First-principles data

| Compound | Symmetry | experiment | Theory | Remark | Volume [Å³/atom] |
|---|---|---|---|---|---|
| tetragonal In4AsP2Sb | I-42m, No. 121 | - | PBEsol | - | 28.2 |
| orthorhombic CrMo2B12 | Immm, No. 71 | - | SevenNet-0 (machine-learned potential) | - | 8.3 |
| cubic dicalcium silicide | - | - | PBEsol | - | 30.0 |
| monoclinic Ta5Nb | P2/m, No. 10 | - | PBEsol | - | 17.6 |
| orthorhombic MnFeCo2P2 | Pmn2_1, No. 31 | - | PBEsol | - | 10.7 |
| monoclinic Bi4AsTeSe3Br | Cm, No. 8 | - | PBEsol+D3(BJ) | - | 28.5 |
| monoclinic RhCo | C2/m, No. 12 | - | SevenNet-0 (machine-learned potential) | - | 12.6 |
| c-boron phosphide | - | volume 11.77 Å³/atom (diffraction) | PBE | - | 11.7 |
| tetragonal Hf2GeSiO8 | I-4, No. 82 | - | PBE | - | 10.3 |
| CoTe | P63/mmc | - | PET-OMat-S (machine-learned potential) | - | 17.5 |
| monoclinic Bi3SbS2Te4 | Cm, No. 8 | - | PET-OMat-S (machine-learned potential) | doubtful: it relaxed to a cell whose proportions differ from the given one's by over 8% | 35.0 |
| ilmenite-type magnesium metastannate | R-3, No. 148 | - | SevenNet-0+D3(BJ) (machine-learned potential) | - | 11.5 |
| triclinic Si6Ge5C | P1, No. 1 | - | GFN1-xTB (tight binding) | - | 22.6 |
| rhombohedral MnCo3 | R-3m, No. 166 | - | PBEsol | - | 10.9 |
| Na4ScNbN4 | P2/m | - | PBEsol | - | 16.0 |
| normal spinel magnesium orthostannate | Fd-3m, No. 227 | - | r²SCAN+D3(BJ)-ATM | - | 11.2 |